Computed values

iron carbide Fe2C [I4/mcm] / DFT-PBEsol / electronic DOS in a window of about ±0.2 eV centered on the Fermi energy: 0.906 states/eV per atom / spin polarisation in the vicinity of the Fermi level: -28.83 % / largest local magnetic moment (spin contribution): 1.633 μ_B
cesium potassium platinum carbide CsKPtC2 [P3m1] / hybrid DFT (HSE06) / mean atomic volume: 27.2 A^3/atom
Br4Cu2I2Te [P-1] / rVV10 / mean atomic volume: 31.1 A^3/atom
AsIr2SbSe2 [P2_1], -2.25% uniaxial strain along [001], other dimensions held / hybrid DFT (HSE06) / computed electronic band gap: 1.79 eV
B2Al5As4Sb3 [R3m] / r2SCAN+D4 (remark: doubtful: it includes the strain energy of another functional's geometry) / heat of formation: -0.09 eV/atom
Sn5Si2C [P3m1] / LAK / electronic DOS in a window of about ±0.2 eV centered on the Fermi energy: 0.140 states/eV per atom
gold indium iodide AuInI4 [I-4] / MACE-MPA-0 (machine-learned potential) / heat of formation: -0.51 eV/atom
Pt5SnP [P4/mmm] / SCAN / electronic DOS in a window of about ±0.2 eV centered on the Fermi energy: 0.319 states/eV per atom
CdCsGaHgSe4 [C2] / DFT (r2SCAN) / heat of formation: -0.77 eV/atom
TaNb2W3 intermetallic [P4/mmm] / hybrid DFT (HSE06) / electronic DOS in a window of about ±0.4 eV centered on the Fermi energy: 0.612 states/eV per atom
ScMnRh2 intermetallic [P4/mmm] / optPBE-vdW / net spin moment: 1.09 μB/atom
HgCd3Te4 [Amm2] / hybrid DFT (HSE06) / lowest zone-center optical phonon frequency (negative if imaginary): 23.94 cm^-1
Pd2In3 [P-3m1] / rVV10 / heat of formation: -0.41 eV/atom; vs experiment: formation enthalpy -285 kJ/mol (at 300 K, by direct drop calorimetry)
Ba3GeO2S3 [Cmm2] / MACE-MPA-0 (machine-learned potential) / highest Γ-point phonon frequency of the simulation cell: 645.5 cm^-1
AlAs2Ga3InSb3 [Cm], at 3 GPa / hybrid DFT (HSE06) (remark: without LO-TO splitting) / top zone-centre optical mode: 348 cm^-1
Ti2AuNiAl2 intermetallic [P-6m2] / DFT-PBEsol / bulk elastic modulus: 145 GPa